DFT results

Calculations on PdNiMnSe6 in P312 with PBEsol+SOC (remark: not the ground state) yield a density of states within about 0.2 eV of the Fermi level of 0.422 states/eV per atom, a largest spin moment on one atom of 2.877 μB and a largest orbital moment on one atom, in size of 0.034 μB. With optB88-vdW, we obtain for Mo4Cr in P-1 a density of states within about 0.4 eV of the Fermi level of 0.769 states/eV per atom. With HLE16, we obtain for Ga2Al2As3Bi in Fmm2 a hole mass (harmonic mean over directions) of 0.105 m_e. Calculations on TaB2F8 in C2/m (lattice fixed to that of VB2F8) with r2SCAN+D3(BJ) (remark: without LO-TO splitting) yield a top optical phonon of 1280 cm⁻¹. With rVV10, we obtain for SnZrSSe3 in P3m1 (external pressure of 0.5 GPa) a calculated band gap of 0.34 eV. With DFT-PBEsol, we obtain for InCuSc in F-43m a bulk modulus of 84 GPa. Calculations on Na2SbInTe4 in P2/m with MACE-MPA-0 (machine-learned potential) yield a volume of 31.6 Å³ per atom. With rVV10, we obtain for Ti2Te3 in R-3m a calculated band gap of 0.00 eV. Calculations on Hf2Ti2CN3 in Pmmm with OFR2 (remark: doubtful: it includes the strain energy of another functional's geometry) yield an energy of formation of -1.77 eV per atom. With r2SCAN0, we obtain for AlBP2 in P-4m2 (ε_[110] = -1%, uniaxial) a calculated smallest direct gap of 2.326 eV. With RPA@r2SCAN, we obtain for TiAl2 in P6/mmm (remark: doubtful: it includes the strain energy of another functional's geometry) an energy of formation of -0.31 eV per atom. With G0W0+BSE, we obtain for BaBO3 in P1 (external pressure of 4.5 GPa) a binding energy of the lowest direct exciton of 2.947 eV and a refractive index at 589 nm with excitons of 1.806. Calculations on Al2In3P3As2 in R3m with DFT (r2SCAN) (remark: without LO-TO splitting) yield a top optical phonon of 438 cm⁻¹. Calculations on Ni2SmP2 in Fmmm (+1% (001) biaxial strain) with DFT-PBEsol yield a net moment of 0.00 μB per atom. Calculations on Zn2Hg2Se3Te in P-4m2 with Stillinger-Weber (force field) yield a shear modulus (Hill average) of 19.35 GPa, a Young's modulus (Hill average) of 52.07 GPa, an elastic constant C11 of 85.68 GPa, an elastic constant C12 of 38.14 GPa, an elastic constant C13 of 45.35 GPa and an elastic constant C33 of 75.74 GPa. With DFT (r2SCAN), we obtain for RbCsHgTe in F-43m a hole mass (harmonic mean over directions) of 0.980 m_e. With hybrid DFT (HSE06), we obtain for GaN (+1% (10-10) biaxial strain) (remark: without LO-TO splitting) a top optical phonon of 690 cm⁻¹. When unstrained GaN (P63mc) is measured, the highest zone-centre phonon is 692 cm⁻¹ (300 K, inelastic x-ray scattering). Calculations on HgAg2GeS2Se2 in Fmm2 with WC yield an energy of formation of -0.23 eV per atom. Calculations on TiTaWAg in P4mm with DFT (r2SCAN) yield a resistivity times mean free path, ρλ (in the basal plane) of 10.09 10⁻¹⁶ Ω m² and a resistivity times mean free path, ρλ (along c) of 8.406 10⁻¹⁶ Ω m². Calculations on SnPdTi6 in Pm-3 with DFT-PBEsol yield a bulk modulus of 135 GPa. With MACE-MPA-0 (machine-learned potential), we obtain for Zn3IrAu2 in P4/mmm an elastic constant C44 of 50.63 GPa, a Poisson's ratio (Hill average) of 0.392, a longitudinal speed of sound in a polycrystal of 3.576 km/s, a transverse speed of sound in a polycrystal of 1.506 km/s and an elastic Debye temperature of 203.9 K. Calculations on HgTe in F-43m (+1.2% (001) biaxial strain) with DFT-PBEsol yield a volume of 34.8 Å³ per atom. Experimentally, unstrained HgTe (F-43m) has a volume of 33.50 Å³/atom (diffraction). Calculations on Na2MnSnS4 in I-4 (+1% biaxial strain in the (001) plane) with PBEsol+DMFT yield a largest lasting moment of a d shell in the paramagnet of 4.772 μB and a largest instantaneous moment of a d shell of 4.796 μB. With hybrid DFT (HSE06), we obtain for ordered AgCl0.75Br0.25 in I-42m (+1.5% strain along [001], no Poisson relaxation) a calculated smallest direct gap of 2.651 eV.